First-principles data

the HgS(100) surface (Pmmn, No. 59) (d_slab = 6.3 Å) was studied in PBEsol, where its calculated minimum direct energy gap equals 1.023 eV. Experimentally, bulk HgS (P3221) has a band gap of 2.0 eV.
MgCd2HgTe4 (P3m1) was studied in N12-SX, where its calculated minimum direct energy gap equals 1.075 eV.
Cs2N3Br (P4/mbm) was studied in HSE06, where its calculated minimum direct energy gap equals 5.163 eV.
The (100) surface of Ag5F3Br2 (C2/m) (15.4 Å film) was studied in HSE06, where its calculated minimum direct energy gap equals 1.251 eV.